Task: estimate the r2SCAN+D3(BJ) result for a 2D sheet of In<sub>2</sub>TeSe in P-3m1 (1-layer) (remark: doubtful).
Answer: conduction band minimum below the vacuum level 4.03 eV

Task: estimate the r²SCAN result for the (11-20) surface of BaTlAs in P3m1 (film thickness 6.9 Å).
Answer: conduction band minimum below the vacuum level 2.50 eV

Q: What does HSE06 give for the (100) surface of HgZn<sub>2</sub>SSe<sub>2</sub> in I-4m2 (film thickness 4.0 Å)?
A: The conduction band minimum below the vacuum level is 3.32 eV.

Q: What does LDA give for the (001) surface of rock-salt SnSe in Fm-3m (film thickness 14.9 Å)?
A: The conduction band minimum below the vacuum level is 4.20 eV.
When SnSe (orthorhombic (GeS-type, Pnma)) is measured, the electron affinity is 4.03 eV ((100) face, photoemission plus optical absorption).

Task: estimate the HSE06 result for the (11-20) surface of In<sub>4</sub>P<sub>2</sub>AsSb in P3m1 (film thickness 10.7 Å).
Answer: conduction band minimum below the vacuum level 3.82 eV

Task: estimate the PBEsol result for the (100) BaCoTe₂O₈ surface in #12 (12.7 Å film).
Answer: conduction band minimum below the vacuum level 4.95 eV

Task: estimate the PBEsol result for the (11-20) surface of LaPdAs in P63/mmc (8.7 Å film).
Answer: conduction band minimum below the vacuum level 3.46 eV

Q: What does PBEsol give for Se substituting for S (site 3 of 5) in a sheet of Mo3S5Te (1 in 15) (remark: doubtful)?
A: The conduction band minimum below the vacuum level is 3.67 eV.

Task: estimate the WC result for the (100) surface of In<sub>5</sub>PAs<sub>4</sub> in Imm2 (film thickness 4.3 Å).
Answer: conduction band minimum below the vacuum level 3.44 eV

Q: What does r²SCAN give for the (010) surface of AgIn<sub>2</sub>SbTe<sub>2</sub> in Cmc2<sub>1</sub> (film thickness 11.8 Å)?
A: The conduction band minimum below the vacuum level is 3.98 eV.

Q: What does PBEsol give for a (010) thin film of SrYAuSe<sub>3</sub> (film thickness ~8 Å, plane indexed on the ordered lattice, S replacing the outermost Se atoms)?
A: The conduction band minimum below the vacuum level is 3.57 eV.

Q: What does WC give for a Sn<sub>Zr</sub> center in a sheet of Hf<sub>3</sub>Zr<sub>2</sub>Se<sub>10</sub> (1 in every 4 substituted)?
A: The conduction band minimum below the vacuum level is 5.56 eV.

Q: What does HISS give for the (110) surface of hollandite-type MnO<sub>2</sub> (film thickness 20.6 Å) (remark: not the ground state)?
A: The conduction band minimum below the vacuum level is 6.96 eV.
Experiment gives MnO2 (β, P42/mnm) an electron affinity of 5.29 eV (pyrolytic, n-type, high vacuum after heat treatment).

Task: estimate the TM result for the (010) surface of FrLi<sub>2</sub>As in Pmmn (film thickness 14.1 Å).
Answer: conduction band minimum below the vacuum level 2.10 eV

Q: What does HSE06 give for the (110) surface of K3CrH6 in Fm-3m (11.9 Å film)?
A: The conduction band minimum below the vacuum level is 1.37 eV.

Task: estimate the r²SCAN result for the (001) surface of SrH<sub>4</sub>N<sub>2</sub> in I4<sub>1</sub>/amd (film thickness 13.6 Å).
Answer: conduction band minimum below the vacuum level 1.52 eV

Q: What does PBEsol give for the (110) surface of Ti<sub>2</sub>RuNiSb<sub>2</sub> in I-42d (film thickness 4.2 Å)?
A: The conduction band minimum below the vacuum level is 4.07 eV.

Q: What does HSE06 give for the (11-20) surface of KScSe2 in R3m (17.7 Å film)?
A: The conduction band minimum below the vacuum level is 2.39 eV.

Q: What does HSE06 give for a V<sub>Ge</sub><sup>0</sup> center in a sheet of SrGe<sub>2</sub>As<sub>2</sub> (calculated in a cell of 35 atoms) (remark: doubtful)?
A: The conduction band minimum below the vacuum level is 4.97 eV.

Task: estimate the r2SCAN+rVV10 result for the (001) surface of YFeF6 in Fm-3m (8.2 Å film).
Answer: conduction band minimum below the vacuum level 5.98 eV

Q: What does r²SCAN give for the (100) surface of Cd<sub>3</sub>Zn<sub>2</sub>Te<sub>5</sub> in I-4m2 (film thickness 8.9 Å)?
A: The conduction band minimum below the vacuum level is 3.54 eV.

Q: What does TPSS give for the (100) surface of Al6AsSb5 in C2 (6.4 Å film)?
A: The conduction band minimum below the vacuum level is 4.91 eV.

Q: What does HSE06 give for the (11-20) surface of Zn<sub>4</sub>SSe<sub>3</sub> in P3m1 (film thickness 7.9 Å)?
A: The conduction band minimum below the vacuum level is 3.30 eV.

Q: What does HSE06 give for the (110) surface of Cu2O in Cmcm (13.1 Å film)?
A: The conduction band minimum below the vacuum level is 4.29 eV.
Measurements on Cu2O (cuprite, Pn-3m) find an electron affinity of 3.1 eV (300 K, approximate value).

Q: What does rVV10 give for a 2D sheet of ZrS<sub>2</sub>Br<sub>2</sub> in C2/m (3 layers thick)?
A: The conduction band minimum below the vacuum level is 4.79 eV.

Q: What does HISS give for the (100) surface of PbSbO2I in Cmcm (11.5 Å film)?
A: The conduction band minimum below the vacuum level is 4.42 eV.

Task: estimate the HSE12s result for the (010) surface of MgZn2Te3 in Cc (6.6 Å film).
Answer: conduction band minimum below the vacuum level 3.21 eV

Task: estimate the vdW-DF2 result for the (11-20) surface of CsRhSe2 in P-3m1 (7.7 Å film).
Answer: conduction band minimum below the vacuum level 3.17 eV

Q: What does r²SCAN give for the (11-20) surface of Pb4SnSe4Te in R-3m (6.5 Å film)?
A: The conduction band minimum below the vacuum level is 4.03 eV.

Q: What does HSE06 give for the (100) surface of H2V2O5 in C2/m (6.0 Å film)?
A: The conduction band minimum below the vacuum level is 4.44 eV.

Q: What does PBEsol give for the (100) surface of AuAsO<sub>4</sub> in I-4 (film thickness 6.0 Å)?
A: The conduction band minimum below the vacuum level is 6.00 eV.

Task: estimate the r²SCAN result for the (010) surface of Li2TaO3 in C2/m (4.4 Å film).
Answer: conduction band minimum below the vacuum level 2.49 eV